PBEsol+DMFT at 600 K, paramagnetic run on Na2CrCl4 in P21/c finished: largest unscreened (instantaneous) local moment along one axis within DMFT = 4.01 μ_B, DMFT long-time local moment along one axis in the paramagnetic state, maximum over sites = 4.0 μ_B, paramagnetic bandgap Eg calculated with DMFT = 2.2 eV
PBEsol+DMFT at 600 K, paramagnetic run on BiCoO(AsO4) in P-1 finished: largest unscreened (instantaneous) local moment along one axis within DMFT = 2.90 μ_B, DMFT long-time local moment along one axis in the paramagnetic state, maximum over sites = 2.9 μ_B, paramagnetic bandgap Eg calculated with DMFT = 3.2 eV
PBEsol+DMFT at 600 K, paramagnetic run on zinc-blende MnSe in F-43m finished: largest unscreened (instantaneous) local moment along one axis within DMFT = 4.81 μ_B, DMFT long-time local moment along one axis in the paramagnetic state, maximum over sites = 4.8 μ_B, paramagnetic bandgap Eg calculated with DMFT = 2.3 eV [experiment: MnSe (F-43m): band gap = 3.4 eV (film)]
PBEsol+DMFT at 600 K, paramagnetic run on zinc manganese titanium oxide ZnMnTi2O6 in R3 finished: largest unscreened (instantaneous) local moment along one axis within DMFT = 4.81 μ_B, DMFT long-time local moment along one axis in the paramagnetic state, maximum over sites = 4.8 μ_B, paramagnetic bandgap Eg calculated with DMFT = 2.7 eV
PBEsol+DMFT at 600 K, paramagnetic run on thallium manganese iodide Tl2MnI4 in Cmmm finished: largest unscreened (instantaneous) local moment along one axis within DMFT = 4.88 μ_B, DMFT long-time local moment along one axis in the paramagnetic state, maximum over sites = 4.9 μ_B, paramagnetic bandgap Eg calculated with DMFT = 2.2 eV
PBEsol+DMFT at 600 K, paramagnetic run on thallium manganese chloride in Pnma finished: largest unscreened (instantaneous) local moment along one axis within DMFT = 4.88 μ_B, DMFT long-time local moment along one axis in the paramagnetic state, maximum over sites = 4.9 μ_B, paramagnetic bandgap Eg calculated with DMFT = 3.4 eV
PBEsol+DMFT at 600 K, paramagnetic run on Sr2CoO3Cl in P4/nmm finished: largest unscreened (instantaneous) local moment along one axis within DMFT = 3.71 μ_B, DMFT long-time local moment along one axis in the paramagnetic state, maximum over sites = 3.7 μ_B, paramagnetic bandgap Eg calculated with DMFT = 2.5 eV